## rutile GeO2 [P42/mnm]
HSE06@PBE results
theoretical band gap: 3.42 eV
experiment: band gap 4.68 eV (rutile, 10 K, optical absorption)

## ordered Ge₀.₂₅Si₀.₇₅O₂ [C2], -2.4% strain applied along the [100] axis
HSE06@PBE results
theoretical band gap: 6.57 eV